CdTiO3 (Pna21): calculated and measured properties

### Volume
| source | value | notes |
|---|---|---|
| experiment | 11.03 Å³/atom | diffraction |
| PET-OMat-S (machine-learned potential) | 11.5 Å³/atom | calculated |
| MACE-MPA-0 (machine-learned potential) | 11.49 Å³/atom | calculated |
| r2SCANh | 10.93 Å³/atom | calculated |
| HSEsol | 10.67 Å³/atom | calculated |
| hybrid DFT (HSE06) | 10.99 Å³/atom | calculated |
| DFT (r2SCAN) | 11.04 Å³/atom | calculated |
| r2SCAN+rVV10 | 10.92 Å³/atom | calculated |
| DFT-PBEsol | 10.96 Å³/atom | calculated |
| DFT (LDA) | 10.65 Å³/atom | calculated |